Computed values

formula	space group	system	method	result	measured
rock-salt lead selenide	-	-	HSE06	computed band gap 0.88 eV	band gap 0.28 eV (cubic, 298 K)
Ga4AlP5	-	(100) film, about 9 Å thick ({310} on the underlying cubic axes), with B for the outermost Ga	PBE0@PBE	electron affinity 4.06 eV	-
orthorhombic tridymite (silica)	C2221	-	PBEsol	volume 15.2 Å³ per atom	volume 15.08 Å³/atom (diffraction)
tetragonal lanthanum vanadate (110)	I41/amd	5.3 Å thick	HSE06	electron affinity 3.27 eV	-